1. (001)-oriented NbAu₂ surface (Cmcm), 7.2 Å thick film: SOGGA DOS within ~0.2 eV of EF 0.697 states/eV per atom
2. Fe₄PdNi₇ (P1̄): HSE06 DOS within ~0.4 eV of EF 0.321 states/eV per atom, spin polarization near EF -35.63 %, maximum site-projected spin moment 3.373 μ_B
3. Ag₇Al (P1̄), neutral interstitial silver, 24-site supercell: HSE06 DOS within ~0.4 eV of EF 0.223 states/eV per atom
4. (100)-oriented NbWMo₃ surface (I4mm), 9.5 Å thick film: r2SCAN work function 3.94 eV
5. Ti2BN (Cmcm), (100) surface, 7.8 Å film: N12 (remark: doubtful: it includes the strain energy of another functional's geometry) surface energy per unit area 3.14 J m⁻²
6. Ga₆Al₂P₅As₃ (Pm), neutral vacant gallium site (site 3 of 6), 32-site supercell: LDA computed largest eigenvalue gap in the neighborhood of the Fermi level 0.587 eV, computed E_LUMO − E_HOMO 0.000 eV
7. Sn7Ge6Si3 (P3m1), neutral Sn vacancy (site 7 of 7), 48-atom cell: PBEsol DOS within ~0.4 eV of EF 0.200 states/eV per atom
8. Ca3V2O8 (C2/m), Pt substituting for V, 1 in 8: DD-r²SCANH computed largest eigenvalue gap in the neighborhood of the Fermi level 3.427 eV, computed E_LUMO − E_HOMO 3.427 eV, cell spin magnetic moment 3 μ_B, maximum site-projected spin moment 1.064 μ_B [lab value: undoped Ca3V2O8 (R3c): band gap = 3.55 eV (powder, UV-vis diffuse reflectance)]
9. (311)-oriented CrIr₃ surface (Pm3̄m), 6.8 Å thick film: r²SCAN+rVV10 work function 4.87 eV
10. Ca₂Pd₆Sn (P3̄), neutral vacant palladium site, 27-site supercell: r²SCAN+D3(BJ)-ATM DOS within ~0.4 eV of EF 0.364 states/eV per atom
11. AlB2-type ZrB₂: r2SCAN lattice constant a 3.167 angstrom, length of lattice vector c 3.552 angstrom [lab value: a = 3.169, c = 3.532 Å (C32)]
12. Sb₃AsP₁₂ (R3m): rev-vdW-DF2 formation enthalpy 0.15 eV/atom